Simulation summary

water (H₂O) [#36]; PBE+D4 (remark: doubtful: it includes the strain energy of another functional's geometry); energy of formation -1.08 eV per atom [measured: H2O (ice, P63/mmc): formation enthalpy -70.4 kcal/mol (273 K, at 0 C, from gaseous H2 and O2)]
Ag₅Cl₂F₃ [#166], at 3 GPa; TPSS; density of states within about 0.2 eV of the Fermi level 0.182 states/eV per atom
AgAsSe₂ [#166], at 2 GPa; DFT (PBE); volume 21.2 Å³ per atom [measured: AgAsSe2 (R-3m) at ambient pressure: volume 22.54 Å³/atom (diffraction)]
Ge₄NbTi [#22], at 20 GPa; PET-OMAD-S (machine-learned potential); volume 13.9 Å³ per atom
body-centered cubic ruthenium; GFN1-xTB (tight binding); energy relative to the hcp structure 564.1 meV/atom
Ba₂O₆TaTi [#123]; DFT (PBEsol); density of states within about 0.2 eV of the Fermi level 0.230 states/eV per atom
Al₅As₂PSb₂ [#8], on the lattice of Ga5PAs2Sb2; DFT (PBE); hole mass (harmonic mean over directions) 0.330 m_e
Ag₂Co [#164]; TPSS (remark: not the ground state); net moment 0.57 μB per atom
CdPbS₂ [#123], at 4 GPa; DFT (PBEsol); density of states within about 0.2 eV of the Fermi level 0.139 states/eV per atom
NaCl-type cesium chloride; r2SCAN meta-GGA; theoretical band gap 5.47 eV [measured: CsCl (Pm-3m): band gap 8.2 eV]
MoN₄Zr₃ [#65], at 12 GPa; DFT (PBEsol); volume 10.8 Å³ per atom
gallium arsenide (GaAs), -1.5% biaxial strain in the (001) plane; SevenNet-0 (machine-learned potential); energy relative to the unstrained cell 2.819 meV/atom; mean in-plane stress, positive in tension -1.274 GPa
CuMnSb [#119], -1% uniaxial strain along [001]; DFT (PBEsol); density of states within about 0.4 eV of the Fermi level 0.403 states/eV per atom; largest spin moment on one atom 3.826 μB; energy relative to the unstrained cell 0.392 meV/atom; uniaxial stress, positive in tension -0.784 GPa [measured: unstrained CuMnSb (cubic half-Heusler, F-43m): ordered moment 3.95 μB (for Mn)]
Co₂CuPd [#99]; DFT-LDA; density of states within about 0.2 eV of the Fermi level 0.846 states/eV per atom; mean Fermi velocity 3.405 10⁵ m/s; spin polarisation near the Fermi level -54.98 %; largest spin moment on one atom 1.645 μB
CdHg₂Sr [#225]; DFT (PBEsol); volume 25.1 Å³ per atom
Ag₃Hf₃Sn₂ [#99]; DFT-LDA; energy of formation -0.22 eV per atom